Simulation summary

Within DSH, wurtzite indium(III) phosphide ((112̄0) in-plane biaxial strain of -2.4%, no out-of-plane cell relaxation) is found to have a computed lowest direct bandgap of 1.735 eV. When InP (P63mc) is measured, the band gap is 1.42 eV (nanostructure, 300 K, photoluminescence).
Within PBEsol, Cd₅Au in P6̄2m, no. 189 is found to have a density of electronic states g(E) within roughly 0.2 eV on either side of the Fermi level of 0.201 states/eV per atom, a G_H of 27.80 GPa, a polycrystalline Young's modulus (Hill) of 74.89 GPa, a c11 of 108.4 GPa, a c12 of 55.58 GPa and a c13 of 75.01 GPa.